DFT results

SnAg4 [C2/m], +3.6% biaxial strain in the (100) plane, other dimensions held | r²SCAN | mean NN distance: 2.938 Å | shortest bond length from Ag to its first coordination sphere: 2.930 Å | maximum first-shell bond length around silver: 3.092 Å
CdHgS2 [P21] | PBEsol | average volume per atom: 25 Å³ per atom
V2ZrSe4Te2 [P3m1], spins alternating (10-10) planes | r²SCAN+rVV10 | DOS within ~0.4 eV of EF: 0.567 states/eV per atom | maximum atom-resolved spin moment: 1.440 Bohr magnetons
CoCrGe [P63/mmc] | PET-OMat-S (machine-learned potential) | average volume per atom: 12 Å³ per atom [measured: volume = 12.43 Å³/atom (300 K, diffraction)]